DFT results

Crystal & Space group & Theory & Volume per atom [Å3/atom] & measured \\
\hline
HgSe (mercury selenide) & P3$_2$21, No. 154 & hybrid DFT (HSE06) & 29 & HgSe (F-43m): volume 28.15 Å³/atom (diffraction) \\
BaH$_4$Ti & R$\bar{3}$m, No. 166 & MACE-MPA-0 (machine-learned potential) & 12 & - \\
Ca$_2$GaPd$_6$ & C2/m, No. 12 & HISS & 18 & - \\
MgTiCl6 & R-3 & hybrid DFT (HSE06) & 23 & - \\